Y6PbSn intermetallic in #123 | DFT-PBE | formation energy from the elements: -0.35 eV/atom
Co3GeSnS2 in R-3m | PET-OMat-S (machine-learned potential) | formation energy from the elements: -0.32 eV/atom
Ti3MoN2 in C222 | PET-OMat-S (machine-learned potential) | formation energy from the elements: -1.10 eV/atom
CsYO2 in P4mm | MACE-MPA-0 (machine-learned potential) | formation energy from the elements: -2.30 eV/atom
willemite-II Si3N4 | MACE-MPA-0+D3(BJ) (machine-learned potential) | formation energy from the elements: -1.19 eV/atom; vs measured: Si3N4 (P63): formation enthalpy = -828 kJ/mol, or -1.226 eV/atom (powder, 298.15 K, fluorine combustion calorimetry)
Ge2InSb3Te4Se4 in Cm | DFT-PBEsol | formation energy from the elements: -0.11 eV/atom
Cd2ZnO3 (cadmium zinc oxide) in #12 | DFT (r2SCAN) | formation energy from the elements: -1.08 eV/atom
AlGaSc2S5O in #8 | DFT-PBEsol | formation energy from the elements: -1.57 eV/atom
CoAu4 intermetallic in #2 | revPBE (remark: doubtful: it includes the strain energy of another functional's geometry) | formation energy from the elements: 0.23 eV/atom
ScCo4Si (scandium cobalt silicide) in #187 | DFT-PBE | formation energy from the elements: -0.34 eV/atom
MnNaS2O8 in #150 | PBE+U | formation energy from the elements: -1.94 eV/atom
ScTe (scandium telluride) in #216 | PET-OMAD-S (machine-learned potential) | formation energy from the elements: -0.74 eV/atom
Zr4V4W3Re intermetallic in #12 | DFT-PBE | formation energy from the elements: -0.17 eV/atom
PbSi4C3Ge2 in #160 | rev-vdW-DF2 | formation energy from the elements: 0.13 eV/atom
Si2GeN4 in #11 | DFT-PBEsol | formation energy from the elements: -0.90 eV/atom
anatase-type IrO2 | optB88-vdW | formation energy from the elements: -0.82 eV/atom; vs measured: IrO2 (tetragonal, P42/mnm): formation enthalpy = -249.4 kJ/mol (298 K)